{"formula": "4H-zinc(II) sulfide", "case": "started as P63mc (form 2)", "experiment": "band gap = 3.85 eV (4H)", "xc": "DFT-HSE06", "theoretical Eg (direct) [eV]": 3.508}
{"formula": "Hg5SSe2Te2", "sg": "R3m", "xc": "DFT-PBEsol", "formation energy per atom [eV atom⁻¹]": -0.2}
{"formula": "InAg7O4", "sg": "C2/m", "xc": "DFT-PBE", "average distance from the Ag site to its 2 nearest neighbors [Å]": 2.093}
{"formula": "tetragonal potassium niobium oxide", "case": "+2.25% biaxial strain in the (001) plane, other dimensions held", "xc": "HSE06@PBE", "theoretical Eg (direct) [eV]": 4.113}
{"formula": "GeSb2Se4", "case": "sheet", "xc": "rev-vdW-DF2", "remark": "doubtful", "ionization potential [eV]": 5.0}
{"formula": "RbAgAu6S4", "sg": "Cm", "case": "-1% uniaxial strain along [010]", "xc": "DFT-PBE", "remark": "doubtful", "me* [m₀]": 1.20}
{"formula": "Mg2LiNi3In2", "sg": "P-4m2", "xc": "MACE-MPA-0 (machine-learned potential)", "mean atomic volume [A^3/atom]": 15}
{"formula": "GaNiO3", "sg": "R-3", "xc": "revTPSS", "remark": "not the ground state; doubtful: it includes the strain energy of another functional's geometry", "formation energy per atom [eV atom⁻¹]": -1.2}
{"formula": "sodium hydrogen fluoride (NaHF2)", "sg": "R-3m", "case": "-2.4% uniaxial strain along [0001]", "experiment": "unstrained NaHF2 (R-3m): highest zone-centre phonon = 1500 cm⁻¹ (A2u, HF2 asymmetric stretch, broad band, vibrational and neutron spectroscopy)", "xc": "MACE-MPA-0 (machine-learned potential)", "remark": "without LO-TO splitting", "maximum zone-center phonon frequency (no LO-TO splitting) [cm⁻¹]": 1611}
{"formula": "TaNb2BiO10", "sg": "Amm2", "xc": "PET-OMat-S+D3(BJ) (machine-learned potential)", "lowest zone-center optical phonon frequency (negative if imaginary) [cm⁻¹]": -38.86}
{"formula": "ScZn2S3F", "sg": "P-6m2", "xc": "DFT-PBEsol", "mean atomic volume [A^3/atom]": 15}
{"formula": "Sn2S2SeTe", "sg": "P3m1", "case": "-2% biaxial strain in the (0001) plane", "xc": "DFT (LDA)", "mean atomic volume [A^3/atom]": 24}
{"formula": "TiSi3O8", "sg": "P-4m2", "case": "+2% uniaxial strain along [001]", "xc": "PBEsol+D3(BJ)-ATM", "theoretical bandgap energy [eV]": 4.1}
{"formula": "KLaZr2O6", "sg": "Amm2", "xc": "WC", "me* [m₀]": 0.60}
{"formula": "aluminium nitride (AlN)", "case": "nanosheet", "xc": "PBE0@PBE", "electron affinity [eV]": 1.8}
{"formula": "perovskite RbVF3", "experiment": "volume = 14.63 Å³/atom (diffraction)", "xc": "DFT-PBEsol", "mean atomic volume [A^3/atom]": 14}
{"formula": "Mo3WS8", "sg": "Pmm2", "case": "+1.6% biaxial strain in the (010) plane", "xc": "DFT-PBE", "harmonic average of the effective mass of holes over crystal directions [m₀]": 0.639}
{"formula": "ε-FeSi", "sg": "P213", "case": "+1.6% biaxial strain in the (001) plane", "xc": "DFT (LDA)", "energy relative to the unstrained structure [meV per atom]": 7.115, "average in-plane stress (tensile positive) [GPa]": 7.134}
{"formula": "ZrGeSi2O8", "sg": "Imm2", "xc": "MACE-MPA-0 (machine-learned potential)", "mean atomic volume [A^3/atom]": 10}
{"formula": "InAlO3", "sg": "R32", "xc": "DFT-PBE", "formation energy per atom [eV atom⁻¹]": -2.2}
{"formula": "GeOSe", "sg": "P4/nmm", "xc": "DFT-r2SCAN", "mean atomic volume [A^3/atom]": 20}
{"formula": "palladium (Pd)", "experiment": "shear modulus = 44 GPa (ultrasonic pulse-echo overlap), Young's modulus = 124 GPa (in tension), C11 = 227.1 GPa (fcc, 298 K), C12 = 176.1 GPa (0 K, adiabatic)", "xc": "vdW-DF-cx", "electronic DOS in a window of about ±0.2 eV centered on the Fermi energy [states/eV per atom]": 2.137, "average vF [10⁵ m/s]": 2.896, "shear modulus (VRH average) [GPa]": 50.69, "Hill-averaged Young's modulus [GPa]": 140.1, "single-crystal elastic constant C11 [GPa]": 233.1, "single-crystal elastic constant C12 [GPa]": 180.9}
{"formula": "CSiO4", "sg": "I41md", "case": "-2.4% uniaxial strain along [110]", "xc": "PET-OMat-S (machine-learned potential)", "mean atomic volume [A^3/atom]": 10}
{"formula": "Cd2SnGeO6", "sg": "R3", "xc": "MACE-MPA-0 (machine-learned potential)", "remark": "without LO-TO splitting", "maximum zone-center phonon frequency (no LO-TO splitting) [cm⁻¹]": 610}